First-principles data

At the Boltzmann equation in r2SCAN level, AlTaO4 (space group Pbcn) shows an off-diagonal share of the lattice thermal conductivity at 300 K from r2SCAN Boltzmann transport of 6.00 %, a ratio of maximum to minimum directional lattice thermal conductivity at 300 K from the Boltzmann transport equation with the r2SCAN functional of 2.04, a lattice thermal conductivity along the least conductive direction at 300 K (BTE, r2SCAN) of 6.89 W/m-K, a mean phonon Γ/ω at 300 K (r2SCAN BTE) of 1.20 % and a Tr(κ_L)/3 (r2SCAN, T = 300 K) of 11.2 W/m-K. In experiments on AlTaO4 (C2/m), the thermal conductivity is 3.9 W/(m K) (polycrystal, 94.5% dense, 298 K, laser flash with DSC heat capacity).
At the Boltzmann equation in r2SCAN+rVV10 level, tetragonal As2Ga4GeTe (space group I-42m) shows an off-diagonal share of the lattice thermal conductivity at 300 K from r2SCAN Boltzmann transport of 0.72 %, a κ_L,max/κ_L,min (r2SCAN+vdW, 300 K) of 1.14, a vdW-corrected r2SCAN phonon thermal conductivity κ_ph in the direction of poorest heat conduction at 300 K of 15.34 W/m-K, a mean fractional phonon linewidth ⟨Γ/ω⟩ at T = 300 K from vdW-corrected r²SCAN of 0.7 % and an orientation-averaged phonon thermal conductivity at 300 K from r²SCAN Boltzmann transport calculations of 16.73 W/m-K.